Compound, Space group, experimental value, Method, Result
AlYN₂ (1 2 0) surface, Pmc2₁, -, r2SCAN, γ_surf 1.4 J m⁻²
chalcopyrite magnesium silicon arsenide, -, -, Boltzmann equation in the hybrid HSE06, "coherence fraction κ_C/κ_L at 300 K (HSE06, BTE) 0.63 %; max-to-min anisotropy ratio of the phonon thermal conductivity at 300 K from HSE06 BTE calculations 1.00; min. principal κ_L (300 K, BTE, HSE06) 19.94 W m-1 K-1; average frequency-normalised phonon broadening at 300 K at the HSE06 level 0.5 %; mean phonon thermal conductivity at 300 K from Boltzmann transport with the HSE06 hybrid functional 19.97 W m-1 K-1"
AgMoO₆As, P2₁2₁2₁, -, r2SCAN, computed band gap 2.2 eV
Th₃N₄ (thorium(IV) nitride), R3̄m, "band gap = 1.7 eV, density = 10.55 g/cm³ (hexagonal, X-ray)", HSE06+D3, computed smallest valence-to-conduction band separation at the same k-point 2.80 eV; computed band gap with SOC 2.18 eV; calculated density 10.97 g/cc; decomposition energy ΔE_d (compound minus competing phases) -270 meV atom⁻¹